## tetragonal Ti2NbRu3 (No. 123)
r2SCAN results
d_NN(Ti–Ru): 2.65 Å
d_NN(Nb–Ru): 2.74 Å

## cubic U6Co12Ge4C (No. 229)
r2SCAN results
net magnetic moment μ: 0.09 Bohr magnetons per atom

## tetragonal VAs (vanadium arsenide) (No. 109)
r2SCAN results
volume per atom: 15.2 Å^3/atom

## tetragonal HfO2 (hafnium oxide) (No. 137)
r2SCAN results
conduction-band effective mass: 0.96 m0

## orthorhombic lanthanum gallate (No. 62)
r2SCAN results
bulk modulus B: 180 GPa
observed: bulk modulus 165 GPa (second-order Birch-Murnaghan fit to published V-P data)

## C17H12BrCl4NO2 (P21)
r²SCAN+rVV10 results
V_zz(N): -9.49 ×10²¹ V/m²
EFG asymmetry parameter η at the N site: 0.18
N quadrupolar coupling magnitude: 4.69 MHz
maximum nitrogen nuclear quadrupole resonance (NQR) frequency: 3.73 MHz
V_zz(Br): 74.5 ×10²¹ V/m²
EFG asymmetry parameter η at the Br site: 0.12

## orthorhombic CuRhSnSe4 (No. 74)
r2SCAN results
a-axis electron effective mass: 0.33 m0
electron m* (∥ c): 0.35 m0
b-axis electron effective mass: 0.44 m0

## V8Ge2C3N3 (P-3m1)
r2SCAN results
V 3d orbital occupancy per atom: 3.7
V 3d-band center vs. E_F (occupied states): -3.04 eV
Ge 4s orbital occupancy per atom: 1.5
Ge 4s-band center vs. E_F (occupied states): -9.21 eV
Ge 4p orbital occupancy per atom: 2.8
Ge 4p-band center vs. E_F (occupied states): -4.02 eV

## In2GaI8 (C2/m)
r²SCAN+rVV10 results
d_NN(In–I): 2.69 Å
d_NN(Ga–I): 2.96 Å

## BaLa2CrO5 (Immm)
r²SCAN+U results
mean Ba Bader volume: 25.1 Å3
mean La Bader volume: 18.4 Å3
mean Cr Bader volume: 9.7 Å3
mean O Bader volume: 14.3 Å3

## tetragonal TiHg (No. 123)
r2SCAN results
DOS at E_F with SOC: 0.71 per eV per atom

## tetragonal ThCo2Ge2 (No. 139)
r2SCAN results
d_NN(Co–Ge): 2.35 Å
d_NN(Th–Co): 3.18 Å